First-principles data

GGA-PBEsol run on Ta3W2Pt5 (P4/mmm), (001) biaxial strain, ε = -1.5% finished: average volume per atom = 15.3 Å^3/atom
MACE-MPA-0 (machine-learned potential) run on λ-NdBO3, at 3 GPa finished: average volume per atom = 11.7 Å^3/atom [measured: NdBO3 (Pnma) at ambient pressure: volume 11.73 Å³/atom (diffraction)]
GGA-PBE run on GeSc2Se2Te2 (Imm2), [001] axis strained uniaxially by -1.2% finished: average volume per atom = 26.5 Å^3/atom
PBE+U run on SrCrAlO4 (C2) finished: average volume per atom = 15.1 Å^3/atom
PET-OMAD-S+D3(BJ) (machine-learned potential) run on SiSe2 (Ibam), -1.2% uniaxial strain along [001] finished: average volume per atom = 24.5 Å^3/atom [measured: unstrained SiSe2 (Ibam): volume 28.25 Å³/atom (diffraction)]
PET-OMat-S (machine-learned potential) run on Hf3ZrN4 (C2/m), -2% uniaxial strain along [001] finished: average volume per atom = 11.7 Å^3/atom
MACE-MPA-0 (machine-learned potential) run on alpha-FeSO4, [100] axis strained uniaxially by +1.2% finished: average volume per atom = 12.3 Å^3/atom [measured: unstrained FeSO4 (Pnma): volume 11.81 Å³/atom (293 K, diffraction)]
PBE+D3(BJ) run on NiPS3 (C2/m), [100] axis strained uniaxially by -1% finished: average volume per atom = 17.5 Å^3/atom
GGA-PBE run on Li2RhGaO4 (P-3m1) finished: average volume per atom = 11.7 Å^3/atom
MACE-MPA-0+D3(BJ) (machine-learned potential) run on Sr2ZrSnO6 (P4mm) finished: average volume per atom = 14.1 Å^3/atom
SevenNet-l3i5+D3(BJ) (machine-learned potential) run on GeCrTe3 (R-3), +2% biaxial strain in the (0001) plane finished: average volume per atom = 27.2 Å^3/atom [measured: unstrained GeCrTe3 (R-3): volume 27.36 Å³/atom (270 K, diffraction)]
GGA-PBEsol run on Hf3Ti2N5 (R-3m), -1.5% biaxial strain in the (0001) plane finished: average volume per atom = 10.4 Å^3/atom
SevenNet-0 (machine-learned potential) run on HfZrSiO6 (P3m1) finished: average volume per atom = 10.1 Å^3/atom
GGA-PBE run on Ti2CrN3 (P-3m1), [0001] axis strained uniaxially by +3% finished: average volume per atom = 9.5 Å^3/atom
GGA-PBEsol run on A-type Y2O3, (10-10) biaxial strain, ε = -2% finished: average volume per atom = 13.1 Å^3/atom [measured: unstrained Y2O3 (Ia-3): volume 14.87 Å³/atom (diffraction)]
PET-OMat-S (machine-learned potential) run on Cd3ZnPbSeTe4 (C222) finished: average volume per atom = 35.8 Å^3/atom